{"formula": "Fe2OF3", "sg": "Amm2", "xc": "DFT-PBEsol", "maximum local spin moment [μ_B]": 3.847}
{"formula": "SnSi7C8", "sg": "Cm", "case": "-0.5% (001) biaxial strain", "xc": "DFT-PBEsol", "average volume per atom [A^3/atom]": 10.9}
{"formula": "Mg2ZnO3", "sg": "P-3m1", "xc": "GW (G₀W₀@PBE)", "computed minimum direct band gap [eV]": 5.149}
{"formula": "ZrN", "sg": "P63/mmc", "case": "+1% uniaxial strain along [0001]", "xc": "DFT-PBEsol", "average volume per atom [A^3/atom]": 12.4, "lab value": "unstrained ZrN (Fm-3m): volume = 11.99 Å³/atom (diffraction)"}
{"formula": "MgAl2TiO6", "sg": "P4/mmm", "xc": "MACE-MPA-0 (machine-learned potential)", "lowest ω_opt(Γ) (< 0 if imaginary) [1/cm]": -328.3}
{"formula": "Ni3Cu", "sg": "I4/mmm", "xc": "DFT-PBEsol", "average volume per atom [A^3/atom]": 10.6}
{"formula": "SnGeO4", "sg": "Cmmm", "case": "+1.5% strain along the [010] axis, no transverse cell relaxation", "xc": "PET-MAD-S 1.6 (machine-learned potential)", "lowest ω_opt(Γ) (< 0 if imaginary) [1/cm]": 140.4}
{"formula": "TiSiO4", "sg": "I41md", "case": "on the lattice of GeSiO4", "xc": "DFT-PBE", "electron effective mass m* [m_e]": 1.86}
{"formula": "PbGe2SnTe5", "sg": "P3m1", "case": "P3m1 site ordering, fraction of unlike pairs = 10%", "xc": "PET-MAD-S 1.6 (machine-learned potential)", "remark": "doubtful: it includes the strain energy of another functional's geometry", "ΔE relative to the P3m1 ordered structure (20% unlike pairs) [meV per atom]": 9.593}
{"formula": "InSbSe3", "case": "atomically thin sheet", "xc": "DFT-r2SCAN", "remark": "doubtful", "IP [eV]": 6.11}
{"formula": "Ge2S3Se", "case": "atomically thin sheet", "xc": "HSE06@PBE", "remark": "doubtful: the step to a band edge, which was taken from another method's bands, may not hold here", "IP [eV]": 6.24}
{"formula": "Hf3Nb2Cr3N8", "sg": "Pm", "xc": "DFT-PBE", "DOS near E_F (about ±0.4 eV) [states/eV per atom]": 0.306, "electron spin polarization in an energy window around E_F [%]": -15.07, "maximum local spin moment [μ_B]": 2.358}
{"formula": "GeSi7", "sg": "Amm2", "case": "-0.5% (100) biaxial strain", "xc": "optB86b-vdW", "computed minimum direct band gap [eV]": 0.580}
{"formula": "CaNi2P2", "sg": "I4/mmm", "case": "+3.6% strain along the [001] axis, no transverse cell relaxation", "xc": "WC", "DOS near E_F (about ±0.2 eV) [states/eV per atom]": 0.473}
{"formula": "AgCuNiSn", "sg": "F-43m", "xc": "DFT-PBEsol", "average volume per atom [A^3/atom]": 14.9}
{"formula": "SiGe15", "sg": "P3m1", "xc": "DFT-PBEsol", "length of lattice vector a [Å]": 4.003, "cell length c [Å]": 26.23, "mass density [g/cm3]": 5.098, "mean distance to the closest neighbouring atom [Å]": 2.449, "smallest first-neighbour distance of silicon [Å]": 2.425, "longest Si bond length in the first coordination shell [Å]": 2.436}